{"compound": "Ru9Ni", "space_group": "P-6m2", "system": "-1.2% biaxial strain in the (0001) plane", "method": "PBEsol", "volume per atom [Å³/atom]": 13}
{"compound": "KNaNb2O6", "space_group": "Amm2", "method": "SevenNet-l3i5 (machine-learned potential)", "volume per atom [Å³/atom]": 13}
{"compound": "rhombohedral ordered PbS₀.₂Te₀.₈", "space_group": "R-3m, no. 166", "method": "MS2", "volume per atom [Å³/atom]": 32}
{"compound": "trigonal Sn₃S₂Te₄", "space_group": "P3m1, no. 156", "method": "rev-vdW-DF2", "volume per atom [Å³/atom]": 28}
{"compound": "BaHfPb2O6", "space_group": "F-43m", "method": "PBEsol", "volume per atom [Å³/atom]": 15}
{"compound": "FeCoAs", "space_group": "P-62m", "method": "SevenNet-0 (machine-learned potential)", "volume per atom [Å³/atom]": 12}
{"compound": "cubic Ca₃HgO", "space_group": "Pm-3m, no. 221", "method": "PBEsol", "volume per atom [Å³/atom]": 22}
{"compound": "tetragonal rutile SnO₂", "system": "ε_biax = -2.25% in the (100) plane", "method": "rigid-ion Morse (force field)", "volume per atom [Å³/atom]": 12, "experiment": "unstrained SnO2 (P42/mnm): volume = 11.92 Å³/atom (diffraction)"}
{"compound": "Ca2OSe", "space_group": "P4/nmm", "method": "r²SCAN", "volume per atom [Å³/atom]": 21}
{"compound": "Ba3Co", "space_group": "Cmmm", "method": "MACE-MPA-0 (machine-learned potential)", "volume per atom [Å³/atom]": 49}
{"compound": "trigonal HfSn₃S₆Se₂", "space_group": "P3m1, no. 156", "method": "rev-vdW-DF2", "volume per atom [Å³/atom]": 24}
{"compound": "monoclinic Y₄ZnPdAu₂Al₈", "space_group": "Cm, no. 8", "system": "-1.5% strain applied along the [001] axis", "method": "PBEsol", "volume per atom [Å³/atom]": 19}
{"compound": "monoclinic RbKOsO₂F₄", "space_group": "Cm, no. 8", "method": "HSE06", "volume per atom [Å³/atom]": 16}
{"compound": "orthorhombic AuC₂N₃", "space_group": "Cmcm, no. 63", "method": "r²SCAN", "volume per atom [Å³/atom]": 14}
{"compound": "EuOBr", "space_group": "R-3m", "method": "SevenNet-l3i5 (machine-learned potential)", "volume per atom [Å³/atom]": 25, "experiment": "EuOBr (P4/nmm): volume = 20.57 Å³/atom (diffraction)"}
{"compound": "rhombohedral ZrNb₃O₆", "space_group": "R-3, no. 148", "method": "MACE-MPA-0 (machine-learned potential)", "volume per atom [Å³/atom]": 15}